Calculated properties

formula  space group  system  method  remark  result  experiment
InGeS₃  P3̄1m  -  DFT (LDA)  -  calculated direct band gap 1.554 eV  -
Ba₆Sc₃AlO₁₂  Amm2  -  rigid-ion Morse (force field)  -  arithmetic mean of the Voigt and Reuss shear moduli 28.02 GPa; aggregate Young's modulus Y (VRH) 76.68 GPa; highest Γ-point phonon frequency of the simulation cell 812.1 1/cm; ΔE_mix vs. I4/mmm Ba₃Al₂O₆ and I4/mmm Ba₃Sc₂O₆ 4.706 meV/atom; VRH Poisson's ratio 0.368; longitudinal sound velocity v_l (polycrystalline) 4.972 km/s  -
ThFe₂Si₂(100) surface  I4/mmm  4.0 Å film  DFT-PBEsol  -  E_vac − E_F 4.2 eV  -
Ti2Te3  C2/m  (001) surface, 17.3 Å film  DFT-r2SCAN  -  avg. NN distance r_NN 2.727 Å; extent of the slab's atomic coordinates along the surface normal 15.70 Å; minimum nearest-neighbour distance 2.630 Å  -
Ta3Nb4C7  R-3m  Ti substituting for Ta (site 2 of 2), 16.7% Ti  DFT-r2SCAN  -  unit-cell edge length a 3.158 Å; cell parameter along the c axis 54.12 Å; average of the 6 shortest interatomic distances from the doping site 2.202 Å; change in average atomic volume -0.580 %  -
MnCo₂Se₆  C2/m  -  rVV10  -  lowest ω_opt(Γ) (< 0 if imaginary) 49.94 1/cm  -
chalcopyrite CdGeP₂  I4̄2d  Nb replacing Ge (Nb_Ge), 1 in 8  HISS  -  calculated largest energy gap near the Fermi level 1.291 eV; calculated E_gap (HOMO-LUMO) 1.291 eV; total spin moment per cell 1 μB; largest atomic spin magnetic moment 0.642 μB  undoped CdGeP2 (I-42d): band gap 1.8 eV
HfPdCu  -  thin film exposing the (110) face, about 7 Å thick, with Co for the outermost Cu  DFT-HSE06  -  D(E) averaged from about 0.2 eV below to about 0.2 eV above E_F 0.403 states/eV per atom; spin polarization near E_F -17.99 %; largest atomic spin magnetic moment 1.780 μB  -
Ta₇PbW₈  C2/m  far pair  r2SCAN+SOC  -  D(E) averaged from about 0.4 eV below to about 0.4 eV above E_F 0.645 states/eV per atom  -
BaAg₂HfSe₄  I222  -  DFT-r2SCAN  -  calculated band gap 1.1 eV  -
IrCo7  R-3m  (11-20) surface, 5.1 Å film  DFT-r2SCAN  doubtful: the cells may be in different spin or electronic states, so their differences needn't come from the stated change  magnetic moment 1.8 μ_B/atom  -
V₂CrS₆  C2/m  two-dimensional (2D) nanosheet, 2 layers  DFT (LDA)  doubtful: the cells may differ in a second way, such as a distortion that only some of them made, so their differences needn't come from the stated change  D(E) averaged from about 0.2 eV below to about 0.2 eV above E_F 0.814 states/eV per atom; spin polarization near E_F 2.02 %; largest atomic spin magnetic moment 1.925 μB  -